Simulation summary

LaGaSe3 in R-3c by DFT (PBE) => ΔHf -1.10 eV atom⁻¹
hafnium titanium tantalum oxide HfTi2TaO8 in Pm, no. 6 by DFT (PBEsol) => ΔHf -3.10 eV atom⁻¹
L12 Fe3Ni in Pm-3m, no. 221 by DFT (PBE) => ΔHf 0.05 eV atom⁻¹
tungsten ruthenium oxide WRuO4 in P-6m2, no. 187 by DFT (LDA) (remark: doubtful: it includes the strain energy of another functional's geometry) => ΔHf -1.48 eV atom⁻¹
niobium platinum telluride NbPt2Te6 in C2/m, no. 12 by optB88-vdW (remark: doubtful: it includes the strain energy of another functional's geometry) => ΔHf -0.21 eV atom⁻¹
potassium lithium tantalum oxide KLiTa2O6 in R32, no. 155 by SCAN (remark: doubtful: it includes the strain energy of another functional's geometry) => ΔHf -2.88 eV atom⁻¹
Sn2SiGe3 in P3m1 by PET-OMat-S (machine-learned potential) => ΔHf 0.09 eV atom⁻¹
cobalt monophosphide (CoP) in P63/mmc, no. 194 by DFT (r2SCAN) => ΔHf -0.44 eV atom⁻¹ [expt.: CoP (Pnma): formation enthalpy -146 kJ/mol (298 K)]
PbGeO2 in Cmc21, no. 36 by SevenNet-l3i5 (machine-learned potential) => ΔHf -1.07 eV atom⁻¹
ordered NaCl0.6Br0.4 in Immm, no. 71 by DFT (PBEsol) => ΔHf -1.78 eV atom⁻¹
ZrTi3Si3Ge in Pm, no. 6 by DFT (r2SCAN) (remark: doubtful: it includes the strain energy of another functional's geometry) => ΔHf -0.77 eV atom⁻¹
AlFeCo2 in P4/mmm by DFT (PBEsol) => ΔHf -0.32 eV atom⁻¹ [expt.: AlFeCo2 (alloy, Pm-3m): formation enthalpy -90 kJ/mol (298 K, high-temperature direct synthesis calorimetry)]